First-principles data

According to MS2, GaGeHSr [P3m1, no. 156] has a cell volume per atom of 19.1 Å^3/atom.
At the LCBOP (force field) level, cubic diamond (carbon) (at 6 GPa) shows a cell volume per atom of 5.6 Å^3/atom. Experimentally, C (Fd-3m) at ambient pressure has a volume of 5.67 Å³/atom (313 K, diffraction).
At the DFT-PBEsol level, D019 MoRh3 shows a cell volume per atom of 13.8 Å^3/atom. In the lab, MoRh3 (P63/mmc) shows a volume of 14.02 Å³/atom (diffraction).
At the DFT-r2SCAN level, rock-salt BaS [Fm-3m] (-1.5% biaxial strain in the (111) plane) shows a cell volume per atom of 32.6 Å^3/atom. When unstrained BaS (Fm-3m) is measured, the volume is 32.58 Å³/atom (diffraction).
According to MACE-MPA-0 (machine-learned potential), CInNb2 MAX phase has a cell volume per atom of 16.3 Å^3/atom.
According to PBE+D3, zinc-blende AlP [F-43m] (-1.2% biaxial strain in the (001) plane) has a cell volume per atom of 20.3 Å^3/atom.
According to DFT-PBE, InS2Ta [P-6m2, no. 187] has a cell volume per atom of 21.5 Å^3/atom.
According to rigid-ion Morse (force field), SnSiO4 [I41md] has a cell volume per atom of 10.2 Å^3/atom.
At the DFT (LDA) level, PbF2 (lead difluoride) [Fm-3m, no. 225] shows a cell volume per atom of 16.3 Å^3/atom. In the lab, it shows a volume of 18.02 Å³/atom (diffraction).
At the DFT-r2SCAN level, zinc-blende CdTe [F-43m] shows a cell volume per atom of 35.3 Å^3/atom. As measured, it has a volume of 34.01 Å³/atom (diffraction).
At the PET-OMat-S (machine-learned potential) level, GaRu2Ti [P4/mmm, no. 123] shows a cell volume per atom of 14.2 Å^3/atom.
According to DFT-PBEsol, KS2Y [R-3m, no. 166] (-1.5% biaxial strain in the (0001) plane) has a cell volume per atom of 24.5 Å^3/atom. Experimentally, unstrained KS2Y (R-3m) has a volume of 25.54 Å³/atom (293 K, diffraction).